- (010)-oriented Ga2AlAs3 surface (Imm2), d_slab = 18.3 Å: DFT-LDA electron affinity 4.41 eV
- HfTa3C4 (Pm-3m), point defect V_Ta^×, 32-atom simulation cell, with respect to the elemental phases: DFT (PBE) (remark: doubtful) formation energy 4.51 eV
- WMoN2 (P3m1), Sb substituting for Mo, 11.1% Sb: DFT (PBEsol) lattice constant a 2.918 Å, lattice constant c 6.384 Å, mean distance from the doped site to its 4 nearest neighbours 2.439 Å, change in volume per atom 1.835 %
- TiSi4C5 (R3m), point defect V_C^× (site 4 of 5), 40-atom simulation cell: r2SCAN meta-GGA (remark: doubtful: the moment doesn't fit the electron count, so bands are partly filled on this k-mesh) net spin moment of the cell 1.128 μB, largest spin moment on one atom 0.243 μB
- Th2N2Se (I4/mmm), point defect V_Th^×, 25-atom simulation cell, with respect to the elemental phases: r2SCAN+D3(BJ)-ATM (remark: doubtful: it includes the strain energy of another functional's geometry) formation energy 12.99 eV
- auricupride (AuCu3), (111) slab, d_slab = 8.6 Å: DFT (PBEsol) mean distance to the nearest neighbour 2.586 Å, distance between the film's outermost nuclei 6.538 Å, shortest distance between two atoms 2.558 Å
- (100)-oriented Sr2HfRuO6 surface (I4/m), d_slab = 8.5 Å: DFT (PBE) magnetic moment 0.20 μB per atom
- Bi3SbTe6 (Cm), point defect Br_Te (site 3 of 6), sublattice concentration 1/18: PBE+D3(BJ) lattice constant a 7.639 Å, lattice constant b 4.402 Å, lattice constant c 19.87 Å, mean distance from the doped site to its 3 nearest neighbours 3.108 Å, change in volume per atom -0.004 %
- (010)-oriented TiVSi4 surface (P2/c), d_slab = 16.9 Å: PET-OMat-S (machine-learned potential) surface energy 1.74 J/m²
- (110)-oriented chalcopyrite magnesium silicon diphosphide surface (I-42d), d_slab = 8.1 Å: r2SCAN meta-GGA ionization energy 5.54 eV
- (0001)-oriented Fe2Ni surface (P-3m1), d_slab = 12.1 Å: revPBE work function 3.87 eV
- Cr2ICl5, sheet: WC (remark: doubtful: it includes the strain energy of another functional's geometry) energy of mixing from CrCl3 and CrI3 as such sheets 11.64 meV/atom
- titanium trisulphide (P2_1/m): PBE+D3(BJ) lattice constant a 4.898 Å, lattice constant b 3.375 Å, lattice constant c 8.667 Å, density 3.366 g/cm³, mean distance to the nearest neighbour 2.247 Å, β of the conventional cell 97.17 °; vs experimental value: a = 4.968, b = 3.401, c = 8.81 Å (295 K, powder X-ray diffraction, on the paper's own axes), density 3.22 g/cm³ (pycnometry)
- ordered Ge1.5Si1.5N4 (Pm): HSE06@PBE calculated widest gap near the Fermi level 4.917 eV, calculated gap between filled and empty levels 4.917 eV
- (11-20)-oriented ferroelectric lithium metatantalate surface (R3c), d_slab = 10.4 Å: WC electron affinity 3.26 eV
- AlCu (P4/mmm): DFT (PBEsol) density of states within about 0.2 eV of the Fermi level 0.309 states/eV per atom, mean Fermi velocity 9.537 10⁵ m/s